With GGA-PBE, we obtain for TiHf2VO8 (Pmmm) (remark: doubtful: it includes the strain energy of another functional's geometry) a formation energy of -3.07 eV per atom. With GGA-PBEsol, we obtain for Mg3Pb3S5Se (P3m1) a formation energy of -0.94 eV per atom. Calculations on SSeSn (Pc) with MACE-MPA-0 (machine-learned potential) yield a formation energy of -0.32 eV per atom. Calculations on CdO6PbS2 (Pm) with MACE-MPA-0 (machine-learned potential) yield a formation energy of -1.37 eV per atom. With PET-OMAD-S (machine-learned potential), we obtain for In4GaAsSb4 (R3m) a formation energy of -0.09 eV per atom. With GGA-PBE, we obtain for Cu6MgO4 (copper magnesium oxide) (P6_3mc) a formation energy of -0.41 eV per atom. With SCAN, we obtain for B2 MnRh a formation energy of -0.41 eV per atom. With revPBE, we obtain for LiCuBi2S6 (lithium copper bismuth sulfide) (R3) (remark: doubtful: it includes the strain energy of another functional's geometry) a formation energy of -0.07 eV per atom. With MACE-MPA-0 (machine-learned potential), we obtain for Ag2Sc2Se3Te (Fmm2) a formation energy of -0.89 eV per atom. With PET-MAD-S 1.6 (machine-learned potential), we obtain for CdGeN2 (P3m1) a formation energy of 0.20 eV per atom. Calculations on GeZrSi2O8 (I-4) with MACE-MPA-0 (machine-learned potential) yield a formation energy of -2.58 eV per atom. Calculations on Sr2TaSnO6 (strontium tantalum tin oxide) (P4/mmm) with AM05 yield a formation energy of -2.60 eV per atom. Calculations on NiAuCo2In2 (P3m1) with GGA-PBEsol yield a formation energy of 0.05 eV per atom. Calculations on Pb2BiTaO6 (lead bismuth tantalum oxide) (P4/mmm) with vdW-DF-C09 (remark: doubtful: it includes the strain energy of another functional's geometry) yield a formation energy of -1.66 eV per atom. With SevenNet-0 (machine-learned potential), we obtain for Bi2Ge2Te5 (Cm) a formation energy of -0.15 eV per atom. Measurements on Bi2Ge2Te5 (P-3m1) find a formation enthalpy of -210 kJ/mol (powder, 298 K, EMF of concentration cells). Calculations on S3Sb2 (C2/m) with PET-OMat-S+D3(BJ) (machine-learned potential) yield a formation energy of -0.34 eV per atom. As measured, S3Sb2 (phase not stated) has a formation enthalpy of -33.9 kcal/mol (lilac form; from rhombic S).